First-principles data

r2SCAN+D3(BJ) run on tetragonal intermetallic Ru2Al3 [I4/mmm, tetragonal] finished: volume = 13.3 Å³/atom
BEEF-vdW run on orthorhombic barium tantalum vanadium nitride Ba2TaVN6 [Amm2, orthorhombic] finished: volume = 17.1 Å³/atom
PBEsol run on tetragonal ordered Al0.5Ga0.5P [P-4m2, tetragonal], m/n superlattice, m = 4, n = 4 finished: volume = 20.3 Å³/atom
BEEF-vdW run on rhombohedral ordered Ga0.25Al0.75N [R3m, rhombohedral], (0001) biaxial strain, ε = -2% finished: volume = 10.6 Å³/atom
PBEsol run on tetragonal intermetallic La3Zn2Sn [P4/mmm, tetragonal] finished: volume = 26.5 Å³/atom
MS-PBEl run on orthorhombic intermetallic WNi [Pmma, orthorhombic] finished: volume = 13.0 Å³/atom
r2SCAN run on tetragonal intermetallic Ca2PtIn [P4/mmm, tetragonal] finished: volume = 24.3 Å³/atom
rev-vdW-DF2 run on monoclinic Sr4AsI5 [C2/m, monoclinic] finished: volume = 41.6 Å³/atom
PBEsol run on rhombohedral Ba2CN2O [R-3m, rhombohedral] finished: volume = 20.0 Å³/atom
PBEsol run on hexagonal Ti4AuC2Sb [P-6m2, hexagonal] finished: volume = 14.0 Å³/atom
MACE-MPA-0 (machine-learned potential) run on hexagonal HfO (hafnium monoxide) [P-62m, hexagonal] finished: volume = 12.6 Å³/atom
r2SCAN+rVV10 run on r-boron nitride [R3m, rhombohedral], pressure: 3 GPa finished: volume = 8.2 Å³/atom; vs expt.: BN (F-43m) at ambient pressure: volume = 5.91 Å³/atom (diffraction)
r2SCAN+D3(BJ)-ATM run on CsRbGeBr4 [I4mm] finished: volume = 37.3 Å³/atom
r2SCAN+D3(BJ) run on triclinic Cu2C4N2H4IBr [P1, triclinic] finished: volume = 14.1 Å³/atom
WC run on BaPdHgGa [R3m] finished: volume = 25.3 Å³/atom
HSE06 run on rhombohedral ordered Sn0.2Ge0.8S0.2Se0.8 [R3m, rhombohedral], ε_[0001] = -1%, uniaxial finished: volume = 23.6 Å³/atom